compound	space group	case	experiment	method	remark	result
ordered In<sub>0.5</sub>Al<sub>0.5</sub>P	Cm, No. 8	-	In0.5Al0.5P (alloy, F-43m): smallest direct gap 2.61 eV (film, 6e+17 carriers per cm³, p-type cladding layer in laser structure, photoreflectance)	HSE06 hybrid DFT	-	calculated widest gap in the density of states around E<sub>F</sub> 2.264 eV; calculated energy of the lowest unoccupied state relative to the highest occupied state 2.264 eV
chalcopyrite AgInTe<sub>2</sub>	-	As-on-Te substitution, 1 in every 16 substituted	undoped AgInTe2 (I-42d): band gap 1.0 eV (approximate)	r2SCAN meta-GGA	-	calculated widest gap in the density of states around E<sub>F</sub> 0.495 eV; calculated energy of the lowest unoccupied state relative to the highest occupied state 0.000 eV
ordered Sc<sub>0.25</sub>In<sub>0.5</sub>Al<sub>0.25</sub>N	P3m1, No. 156	-	-	HSE06 hybrid DFT	-	calculated widest gap in the density of states around E<sub>F</sub> 1.958 eV; calculated energy of the lowest unoccupied state relative to the highest occupied state 1.958 eV
Fr<sub>4</sub>TeO<sub>5</sub>	I4, No. 79	Nb-on-Te substitution, 1 in every 4 substituted	-	DD-RSH-CAM	doubtful: the cell's symmetry or starting geometry may have kept it from a lower structure	calculated widest gap in the density of states around E<sub>F</sub> 2.399 eV; calculated energy of the lowest unoccupied state relative to the highest occupied state 2.399 eV; highest spin magnetic moment among all atomic sites 0.322 μ_B
Mg<sub>2</sub>CrCo<sub>3</sub>S<sub>8</sub>	R-3m, No. 166	-	-	HSE06 hybrid DFT	not the ground state	calculated widest gap in the density of states around E<sub>F</sub> 1.860 eV; calculated energy of the lowest unoccupied state relative to the highest occupied state 1.860 eV; highest spin magnetic moment among all atomic sites 2.913 μ_B
Rb<sub>2</sub>KOCl	Cmcm, No. 63	neutral Li interstitial, simulation box of 30 atoms	-	DFT-LDA	-	calculated widest gap in the density of states around E<sub>F</sub> 0.861 eV; calculated energy of the lowest unoccupied state relative to the highest occupied state 0.000 eV
CoPS	Pca2<sub>1</sub>, No. 29	Fe-on-Co substitution, 1 in every 8 substituted	undoped CoPS (pyrite-type derivative, tetragonal): band gap 0.4 eV (298 K)	DFT (PBEsol)	doubtful	calculated widest gap in the density of states around E<sub>F</sub> 0.887 eV
In<sub>5</sub>AlAs<sub>6</sub>	Pm, No. 6	neutral Al-on-In antisite (site 4 of 5), simulation box of 24 atoms	-	DD-RSH-CAM	-	calculated widest gap in the density of states around E<sub>F</sub> 0.765 eV; calculated energy of the lowest unoccupied state relative to the highest occupied state 0.765 eV
SrNbNO<sub>2</sub>	P4mm, No. 99	-	SrNbNO2 (perovskite): optical gap 1.8 eV	rev-vdW-DF2	-	calculated widest gap in the density of states around E<sub>F</sub> 1.516 eV; calculated energy of the lowest unoccupied state relative to the highest occupied state 1.516 eV
AgBC<sub>4</sub>N<sub>4</sub>	P-43m, No. 215	P-on-N substitution, 1 in every 16 substituted	-	HSE06 hybrid DFT	-	calculated widest gap in the density of states around E<sub>F</sub> 5.159 eV; calculated energy of the lowest unoccupied state relative to the highest occupied state 5.159 eV
In<sub>3</sub>GaAl<sub>2</sub>P<sub>6</sub>	Pm, No. 6	neutral Ga-on-Al antisite (site 1 of 2), simulation box of 24 atoms	-	HSE06 hybrid DFT	-	calculated widest gap in the density of states around E<sub>F</sub> 2.192 eV; calculated energy of the lowest unoccupied state relative to the highest occupied state 2.192 eV
delafossite CuInO2	R-3m	Y substituting for In, 1 in 7	-	DFT-LDA	-	calculated widest gap in the density of states around E<sub>F</sub> 0.706 eV; calculated energy of the lowest unoccupied state relative to the highest occupied state 0.706 eV
AgS<sub>2</sub>	P2/c, No. 13	neutral Li interstitial, simulation box of 24 atoms	-	HSE06 hybrid DFT	-	calculated widest gap in the density of states around E<sub>F</sub> 1.310 eV; calculated energy of the lowest unoccupied state relative to the highest occupied state 0.000 eV
InGaN2	P-4m2	O substituting for N (next to 4 In), 1 in 16	In0.5Ga0.5N (alloy, wurtzite, P63mc): band gap 1.75 eV (film, 295 K, optical absorption)	HSE06 hybrid DFT	-	calculated widest gap in the density of states around E<sub>F</sub> 0.955 eV; calculated energy of the lowest unoccupied state relative to the highest occupied state 0.000 eV
InGa<sub>3</sub>Al<sub>3</sub>As<sub>7</sub>	R3m, No. 160	neutral Al-on-As antisite (site 3 of 7), simulation box of 42 atoms	-	HSE06 hybrid DFT	doubtful: the moment doesn't fit the electron count, so bands are partly filled on this k-mesh	calculated widest gap in the density of states around E<sub>F</sub> 0.418 eV; calculated energy of the lowest unoccupied state relative to the highest occupied state 0.000 eV; net spin magnetization integrated over the cell 1 μ_B; highest spin magnetic moment among all atomic sites 0.080 μ_B
B-V<sub>2</sub>O<sub>5</sub>	C2/c, No. 15	N-on-O substitution (site 1 of 3), x_N = 10%	undoped V2O5 (Pmmn): band gap 2.2 eV (indirect)	HSE06 hybrid DFT	doubtful: the cells may differ in a second way, such as a distortion that only some of them made, so their differences needn't come from the stated change	calculated widest gap in the density of states around E<sub>F</sub> 1.198 eV; calculated energy of the lowest unoccupied state relative to the highest occupied state 1.198 eV